Computed values

Q: What does EAM (force field) give for TiW [Cmmm, no. 65] (+2% biaxial (001) strain at constant perpendicular cell length) (remark: without LO-TO splitting)?
A: The highest optical phonon frequency at Γ is 268 cm⁻¹.

Q: What does optB88-vdW give for TaP [Fm-3m, no. 225] (remark: without LO-TO splitting)?
A: The highest optical phonon frequency at Γ is 254 cm⁻¹.
Experiment gives TaP (non-centrosymmetric body-centred tetragonal (NbAs type), I41md) a highest zone-centre phonon of 410.9 cm⁻¹ (single crystal, 300 K, polarized micro-Raman).

Q: What does LDA give for rock-salt CsCl (remark: without LO-TO splitting)?
A: The highest optical phonon frequency at Γ is 114 cm⁻¹.
Measurements on CsCl (Pm-3m) find a highest zone-centre phonon of 101 cm⁻¹ (film, far-infrared transmission).

Q: What does GGA-PBE give for HgZnSeTe [R3m, no. 160] (-1% uniaxial deformation along [0001]) (remark: without LO-TO splitting)?
A: The highest optical phonon frequency at Γ is 197 cm⁻¹.

Q: What does CHGNet 0.3.0 (machine-learned potential) give for cubic SrTiO3 (remark: without LO-TO splitting)?
A: The highest optical phonon frequency at Γ is 481 cm⁻¹.
Measurements on it find a highest zone-centre phonon of 546.1 cm⁻¹ (cubic perovskite, single crystal, 300 K, FTIR reflectivity).

Task: estimate the r²SCAN result for GeSiO4 [Cmmm] (+2.4% uniaxial strain along [100], other dimensions held) (remark: without LO-TO splitting).
Answer: highest optical phonon frequency at Γ 884 cm⁻¹

Q: What does WC give for an isolated sheet of PbO (+1.5% equibiaxial in-plane strain) (remark: without LO-TO splitting)?
A: The highest optical phonon frequency at Γ is 466 cm⁻¹.

Q: What does SevenNet-0 (machine-learned potential) give for AlInO3 [R32] (remark: without LO-TO splitting)?
A: The highest optical phonon frequency at Γ is 639 cm⁻¹.

Q: What does PW91 give for wurtzite GaN [P63mc] (remark: without LO-TO splitting)?
A: The highest optical phonon frequency at Γ is 679 cm⁻¹.
In experiments on it, the highest zone-centre phonon is 692 cm⁻¹ (300 K, inelastic x-ray scattering).

Task: estimate the LDA result for AlGaO3 [R32] (remark: without LO-TO splitting).
Answer: highest optical phonon frequency at Γ 723 cm⁻¹

Q: What does PET-OMAD-S (machine-learned potential) give for fluorite-type LuH2 (under biaxial strain of +1.5% in the (110) plane) (remark: without LO-TO splitting)?
A: The highest optical phonon frequency at Γ is 1245 cm⁻¹.
In the lab, unstrained LuH2 (Fm-3m) shows a highest zone-centre phonon of 1200 cm⁻¹ (powder, Raman spectroscopy).

Task: estimate the GGA-PBE result for AgCu3O2 [R-3m, no. 166] (remark: without LO-TO splitting).
Answer: highest optical phonon frequency at Γ 601 cm⁻¹

Task: estimate the PW91 result for CuAu-ordered InGaSb2 [P-4m2] (remark: without LO-TO splitting).
Answer: highest optical phonon frequency at Γ 191 cm⁻¹

Q: What does GGA-PBE give for a sheet of Sb2Te3 (+2% biaxial strain in its plane) (remark: without LO-TO splitting)?
A: The highest optical phonon frequency at Γ is 161 cm⁻¹.

Task: estimate the GGA-PBEsol result for BaTiO3 [Amm2] (+1% biaxial strain in the (001) plane) (remark: without LO-TO splitting).
Answer: highest optical phonon frequency at Γ 505 cm⁻¹
When unstrained BaTiO3 (Amm2) is measured, the highest zone-centre phonon is 532 cm⁻¹ (Raman scattering).

Q: What does PET-OMAD-S+D3(BJ) (machine-learned potential) give for Mg3ZnS4 [Pm-3m] (-2.25% biaxial strain in the (001) plane) (remark: without LO-TO splitting)?
A: The highest optical phonon frequency at Γ is 386 cm⁻¹.

Q: What does GGA-PBEsol give for InGaO3 [R3c, no. 161] (remark: without LO-TO splitting)?
A: The highest optical phonon frequency at Γ is 632 cm⁻¹.

Task: estimate the PET-OMAD-S+D3(BJ) (machine-learned potential) result for Mo4S7Se [Cm, no. 8] (remark: without LO-TO splitting).
Answer: highest optical phonon frequency at Γ 464 cm⁻¹

Task: estimate the PBE+D3(BJ) result for LaLuO3 [P3m1, no. 156] (remark: without LO-TO splitting).
Answer: highest optical phonon frequency at Γ 519 cm⁻¹

Q: What does LDA give for ZnTe [P6_422, no. 181] (under biaxial strain of +0.75% in the (0001) plane) (remark: without LO-TO splitting)?
A: The highest optical phonon frequency at Γ is 206 cm⁻¹.
Measurements on unstrained ZnTe (zinc blende, F-43m) find a highest zone-centre phonon of 177 cm⁻¹ (single crystal, 300 K, off-resonance Raman).

Task: estimate the SevenNet-l3i5 (machine-learned potential) result for NaLaTa2O6 [P4/mmm, no. 123] (remark: without LO-TO splitting).
Answer: highest optical phonon frequency at Γ 675 cm⁻¹

Q: What does r2SCAN+rVV10 give for GeSn2N4 [I-42d] (at 8 GPa) (remark: without LO-TO splitting)?
A: The highest optical phonon frequency at Γ is 798 cm⁻¹.

Q: What does MACE-MPA-0+D3(BJ) (machine-learned potential) give for Ta2Mo2O11 [R-3m, no. 166] (remark: without LO-TO splitting)?
A: The highest optical phonon frequency at Γ is 1007 cm⁻¹.

Task: estimate the LDA result for β-SnSe (under biaxial strain of -1% in the (010) plane) (remark: without LO-TO splitting).
Answer: highest optical phonon frequency at Γ 162 cm⁻¹

Task: estimate the r²SCAN result for PbF2 [Fm-3m, no. 225] (remark: without LO-TO splitting).
Answer: highest optical phonon frequency at Γ 249 cm⁻¹
In the lab, it shows a highest zone-centre phonon of 257 cm⁻¹ (300 K, Raman scattering).

Q: What does GGA-PBE give for rock-salt ScN [Fm-3m] (remark: without LO-TO splitting)?
A: The highest optical phonon frequency at Γ is 292 cm⁻¹.
As measured, ScN (Fm-3m) has a highest zone-centre phonon of 340.7 cm⁻¹ (film, spectroscopic ellipsometry).

Q: What does MACE-MPA-0 (machine-learned potential) give for CrFeNiCu [P4mm] (remark: without LO-TO splitting)?
A: The highest optical phonon frequency at Γ is 253 cm⁻¹.

Q: What does GGA-PBEsol give for TiVCN [P4/mmm] (on the lattice of TiNbCN) (remark: without LO-TO splitting)?
A: The highest optical phonon frequency at Γ is 570 cm⁻¹.

Task: estimate the MACE-MPA-0 (machine-learned potential) result for Cr2Fe2C [P4/mmm] (remark: without LO-TO splitting).
Answer: highest optical phonon frequency at Γ 663 cm⁻¹

Q: What does GGA-PBE give for Cu2InGaO4 [Pmma, no. 51] (remark: without LO-TO splitting)?
A: The highest optical phonon frequency at Γ is 693 cm⁻¹.

Q: What does SevenNet-0 (machine-learned potential) give for Sc2O2Te [I4/mmm, no. 139] (remark: without LO-TO splitting)?
A: The highest optical phonon frequency at Γ is 452 cm⁻¹.

Q: What does rigid-ion Morse (force field) give for BaSr2Sn3O9 [P-3m1] (remark: without LO-TO splitting)?
A: The highest optical phonon frequency at Γ is 829 cm⁻¹.